DFT results

* aluminum nitride (#216), [001], [110] shear strain component = +2.4%: MEAM (force field) (remark: without LO-TO splitting) highest Γ-point phonon frequency 806 cm^-1 [observed: AlN (F-43m): highest zone-centre phonon = 646 cm⁻¹ (film, infrared spectroscopic ellipsometry)]